Calculated properties

rev-vdW-DF2 run on Pt2Si3 (P63/mmc) (remark: has imaginary modes) finished: average volume per atom = 16.2 Å³ per atom
rev-vdW-DF2 run on Br4Nb (C2/m) finished: average volume per atom = 29.2 Å³ per atom; vs experiment: volume 28.93 Å³/atom (298 K, diffraction)
r2SCAN meta-GGA run on Al (Fm-3m) finished: average volume per atom = 15.8 Å³ per atom; vs experiment: volume 16.60 Å³/atom (diffraction)
rev-vdW-DF2 run on D022 Al3Ta (I4/mmm) finished: average volume per atom = 15.8 Å³ per atom; vs experiment: volume 15.75 Å³/atom (293 K, diffraction)
rev-vdW-DF2 run on O1-CoO2 (P-3m1) (remark: has imaginary modes; open d shells are described poorly without a U) finished: average volume per atom = 9.7 Å³ per atom; vs experiment: CoO2 (Cm): volume 10.12 Å³/atom (diffraction)
rev-vdW-DF2 run on Ni3Al4 (Ia-3d) finished: average volume per atom = 13.1 Å³ per atom
rev-vdW-DF2 run on fcc H2Sc finished: average volume per atom = 9.0 Å³ per atom; vs experiment: volume 9.12 Å³/atom (diffraction)
rev-vdW-DF2 run on IrP2 (P21/c) finished: average volume per atom = 15.4 Å³ per atom
rev-vdW-DF2 run on fluorite-type H2Nb finished: average volume per atom = 7.8 Å³ per atom; vs experiment: volume 7.92 Å³/atom (diffraction)
rev-vdW-DF2 run on Cl5Nb (C2/m) (remark: has imaginary modes) finished: average volume per atom = 26.6 Å³ per atom; vs experiment: volume 26.88 Å³/atom (diffraction)
rev-vdW-DF2 run on W17O47 (P2/m) (remark: open d shells are described poorly without a U) finished: average volume per atom = 13.6 Å³ per atom; vs experiment: volume 13.41 Å³/atom (diffraction)
rev-vdW-DF2 run on Ni4N (Pm-3m) finished: average volume per atom = 10.2 Å³ per atom
rev-vdW-DF2 run on B2Pd5 (C2/c) finished: average volume per atom = 12.5 Å³ per atom; vs experiment: volume 12.26 Å³/atom (diffraction)
rev-vdW-DF2 run on P2W (Cmc21) finished: average volume per atom = 14.9 Å³ per atom; vs experiment: volume 14.64 Å³/atom (diffraction)
rev-vdW-DF2 run on beta-Cl3Ti (remark: has imaginary modes; open d shells are described poorly without a U) finished: average volume per atom = 23.8 Å³ per atom; vs experiment: volume 24.77 Å³/atom (diffraction)
rev-vdW-DF2 run on L12 NbZn3 finished: average volume per atom = 15.0 Å³ per atom; vs experiment: volume 15.22 Å³/atom (diffraction)
rev-vdW-DF2 run on Br3Ir (C2/m) (remark: has imaginary modes) finished: average volume per atom = 26.8 Å³ per atom; vs experiment: volume 25.96 Å³/atom (diffraction)
rev-vdW-DF2 run on Ta3P (P42/nbc) finished: average volume per atom = 16.3 Å³ per atom; vs experiment: volume 16.16 Å³/atom (diffraction)
rev-vdW-DF2 run on O3V (C2/m) (remark: has imaginary modes; open d shells are described poorly without a U) finished: average volume per atom = 14.3 Å³ per atom
rev-vdW-DF2 run on Al13Rh4 (C2/m) finished: average volume per atom = 15.7 Å³ per atom
RPBE run on Mo (Im-3m) finished: average volume per atom = 16.0 Å³ per atom; vs experiment: volume 15.58 Å³/atom (diffraction)
rev-vdW-DF2 run on O3Rh2(II) finished: average volume per atom = 10.2 Å³ per atom
rev-vdW-DF2 run on MoO2I2 (C2/c) (remark: has imaginary modes) finished: average volume per atom = 24.9 Å³ per atom
rev-vdW-DF2 run on B4Rh5 (P63/mmc) (remark: has imaginary modes) finished: average volume per atom = 10.8 Å³ per atom; vs experiment: volume 10.72 Å³/atom (diffraction)
rev-vdW-DF2 run on high-temperature O5V3 (remark: open d shells are described poorly without a U) finished: average volume per atom = 10.1 Å³ per atom; vs experiment: volume 10.17 Å³/atom (diffraction)
rev-vdW-DF2 run on bcc W finished: average volume per atom = 16.0 Å³ per atom; vs experiment: volume 15.85 Å³/atom (298 K, diffraction)
rev-vdW-DF2 run on BNi2 (I4/mcm) finished: average volume per atom = 8.7 Å³ per atom; vs experiment: volume 8.82 Å³/atom (diffraction)
rev-vdW-DF2 run on OZr3 (R-3c) finished: average volume per atom = 17.8 Å³ per atom; vs experiment: volume 17.83 Å³/atom (diffraction)
rev-vdW-DF2 run on tetragonal AlPt3 (P4/mbm) finished: average volume per atom = 14.9 Å³ per atom
rev-vdW-DF2 run on B4W (P63/mmc) finished: average volume per atom = 8.3 Å³ per atom
rev-vdW-DF2 run on α-Al2O3 (R-3c) finished: average volume per atom = 8.7 Å³ per atom; vs experiment: volume 8.47 Å³/atom (diffraction)
rev-vdW-DF2 run on γ-CMo finished: average volume per atom = 10.3 Å³ per atom